| Compound | Symmetry | Case | Functional | Calculated energy gap [eV] | expt. |
|---|---|---|---|---|---|
| monoclinic Al<sub>2</sub>Ga<sub>4</sub>N<sub>5</sub>P | Cm | at 4 GPa | HSE | 1.11 | - |
| monoclinic C<sub>18</sub>H<sub>14</sub>N<sub>2</sub>O<sub>2</sub>S<sub>2</sub> | P2<sub>1</sub>/c | - | HSE06+D3(BJ) | 2.70 | optical gap 2.46 eV (diffuse reflectance) |
| orthorhombic Al<sub>3</sub>Rh<sub>5</sub> | Cmmm | -1% biaxial strain in the (010) plane | r2SCAN+SOC | 0.00 | - |
| tetragonal Bi<sub>2</sub>Lu<sub>2</sub>Cs<sub>2</sub>S | I4/mmm | - | HSE | 0.00 | - |
| orthorhombic Ga<sub>4</sub>Ca<sub>2</sub>Sr | Immm | - | vdW-DF2 | 0.00 | - |
| triclinic C<sub>2</sub>ClNO | P-1 | at 0.5 GPa | N12-SX | 5.03 | - |
| orthorhombic Hf<sub>2</sub>PbBaO<sub>6</sub> | Pmm2 | - | HSE | 4.88 | - |
| rhombohedral MoNbS<sub>4</sub> | R3m | at 1.5 GPa | r2SCAN+D3(BJ) | 0.00 | - |